Crystal; Symmetry; lab value; Theory; Bulk modulus [GPa]
Ag2 Cu1 Sn1; Pmm2; -; DFT-PBE; 86
MgZn5O6; P31m; -; MACE-MPA-0 (machine-learned potential); 129
Cs2PtI6; Fm-3m; -; DFT-r2SCAN; 10
S2 Se4 Sn3; Cm; -; SevenNet-0+D3(BJ) (machine-learned potential); 37
C2 Si1 Ti1; R3m; -; DFT-PBE; 180
MnFe2Co2Ni7; P2/m; -; MEAM (force field); 188
Fe1 Ge2 Ni1; Pmn2_1; -; DFT-PBEsol; 177
TlSbPBr; R3m; -; PET-OMat-S (machine-learned potential); 25
Nb3WC4; Pm-3m; -; PET-MAD-S 1.6 (machine-learned potential); 277
NiIr; P4/mmm; -; DFT-PBE; 274
Al1 Co2 Cu2; I4/mmm; -; PET-OMat-S (machine-learned potential); 159
ThAl3; P63/mmc; -; DFT-PBEsol; 91
ordered Cs0.25Rb0.75BaI3; Pm; -; PET-MAD-S 1.6 (machine-learned potential); 12
β-Ta2N; -; Ta2N (phase not stated): bulk modulus 360 GPa; MACE-MPA-0 (machine-learned potential); 311
ordered Ba0.5Sr0.5Pt5; P6/mmm; -; MACE-MPA-0 (machine-learned potential); 161
tetragonal TlInTe2; -; bulk modulus 19.4 GPa (tetragonal TlSe-type (B37), powder, high-pressure synchrotron XRD); PET-OMat-S (machine-learned potential); 18
ordered PdTe1.25Se0.75; P3m1; -; PET-OMAD-S (machine-learned potential); 71
Hf4 O1 S7; P1; -; WC; 106
ordered Sn0.5Ge0.5S2; P3m1; -; PET-OMat-S+D3(BJ) (machine-learned potential); 37
ordered Zn0.6Cd0.4S0.6Se0.4; Cm; -; Stillinger-Weber (force field); 70
ordered In0.25Ga0.75AlO3; R3; -; MACE-MPA-0 (machine-learned potential); 205
ordered Hg0.8Zn0.2Te; I-4m2; -; MACE-MPA-0+D3(BJ) (machine-learned potential); 41
ordered Zn0.75Cd0.25O; Pm-3m; -; DFT-r2SCAN; 178
N2 Ta1 V1; P-6m2; -; DFT-PBE; 324
Cd2 N4 W1 Zn1; Pc; -; PET-OMat-S (machine-learned potential); 119
L12 NiPt3; Pm-3m; -; MACE-MPA-0 (machine-learned potential); 240
O6 S1 Se1 Sn4; R3m; -; MACE-MPA-0 (machine-learned potential); 70
RuIrO4; Cmmm; -; DFT-PBEsol; 294
ordered Ba0.5Sr0.5Au5; P6/mmm; -; PET-OMat-S (machine-learned potential); 81
Ge1 Ir1 Mn2; F-43m; -; PET-OMat-S (machine-learned potential); 215
ordered InAs0.5P0.5; P3m1; -; r²SCAN+rVV10; 65
Co2Cu; I4/mmm; -; SevenNet-l3i5 (machine-learned potential); 192